First-principles data

Crystal, Space group, Method, Theoretical E_gap [eV], experiment
FeSn2, I4/mcm, BEEF-vdW, 0.00, -
ZnAl2O4 spinel, Fd-3m, HSE, 6.04, -
Zr2CTe, P63/mmc, LDA, 0.00, -
SnGa4As2S, I-42m, HSE, 1.10, -
CsI5, Cmcm, G0W0 with spin-orbit coupling, 2.37, -
WTl2O4, P-3m1, HSE, 4.19, -
chalcopyrite GaCuTe2, -, HSE, 1.39, band gap = 1.23 eV (chalcopyrite)
SnCu2Br6, R-3, HSE, 1.37, -
GaZnPS, R3m, an optimally tuned hybrid with spin-orbit coupling, 2.97, -
Sn15Be16ReAs32, P-4, HSE, 0.89, -
Na2TiP2, Ibam, optB86b-vdW, 0.36, -
Nb2GdO6, P-1, HSE, 1.42, -
Hf2LiN3, Cmcm, HSE, 1.54, -
AlLiSe2, I-42d, G0W0 with spin-orbit coupling, 4.78, "AlLiSe2 (Pna21): band gap = 3.6 eV (powder, optical band gap)"
SbPS4, P-1, an optimally tuned hybrid with r²SCAN's spin-orbit coupling, 3.15, -
Ga2Sr3O6, I4/mmm, HSE, 2.90, -
PdMgLa2O6, P21/c, HSE, 3.47, -
ZnBa2TeO6, Fm-3m, HSE, 2.71, "ZnBa2TeO6 (12-layer polytype, R-3m): band gap = 3.52 eV (powder, UV-visible absorption)"
Mo3WSe8, P-6m2, DD-r²SCANH with spin-orbit coupling, 1.30, -
Ag3SbTe3, R-3, HSE, 0.92, -
AlCdSbTe, Pmn21, HSE06+D3, 2.05, -
stannite ZnAg2SiSe4, -, HSE, 1.45, -
Gd2O2(CN2), P-3m1, HSE, 5.11, -
Mg2BaO3, P-3m1, HSE, 2.79, -